Simulation summary

r2SCAN+rVV10 gives tetragonal PbSnO$_2$ (P4mm, No. 99) (remark: without LO-TO splitting) a maximum zone-center phonon frequency (no LO-TO splitting) of 459 1/cm.
PBE+D3(BJ) gives trigonal ordered HfS$_{1.75}$Se$_{0.25}$ (P3m1, No. 156) (ε$_{biax}$ = -2.25% in the (0001) plane) (remark: without LO-TO splitting) a maximum zone-center phonon frequency (no LO-TO splitting) of 338 1/cm.
PET-OMat-S (machine-learned potential) gives MnFeCoNi9 (P4mm) (remark: without LO-TO splitting) a maximum zone-center phonon frequency (no LO-TO splitting) of 283 1/cm.
MACE-MPA-0 (machine-learned potential) predicts that tetragonal KInSe$_2$ (I$\bar{4}$2d, No. 122) (remark: without LO-TO splitting) has a maximum zone-center phonon frequency (no LO-TO splitting) of 206 1/cm.
PBEsol predicts that tetragonal CoRuAl$_2$ (P4/mmm, No. 123) (uniaxial [001] strain of -1.5%) (remark: without LO-TO splitting) has a maximum zone-center phonon frequency (no LO-TO splitting) of 399 1/cm.
SevenNet-l3i5 (machine-learned potential) predicts that rhombohedral Ru$_2$Cu$_3$ (R$\bar{3}$m, No. 166) (remark: without LO-TO splitting) has a maximum zone-center phonon frequency (no LO-TO splitting) of 249 1/cm.
PBE+D3(BJ) predicts that trigonal ordered CdSe$_{0.5}$Te$_{0.5}$ (P3m1, No. 156) (remark: without LO-TO splitting) has a maximum zone-center phonon frequency (no LO-TO splitting) of 176 1/cm.
In experiments on unstrained Sc2O3 (Ia-3), the highest zone-centre phonon is 669 cm⁻¹ (powder, Raman). rigid-ion Morse (force field) predicts that rhombohedral Sc$_2$O$_3$ (R$\bar{3}$c, No. 167) (uniaxial [1$\bar{1}$00] strain of -1%) (remark: without LO-TO splitting) has a maximum zone-center phonon frequency (no LO-TO splitting) of 760 1/cm.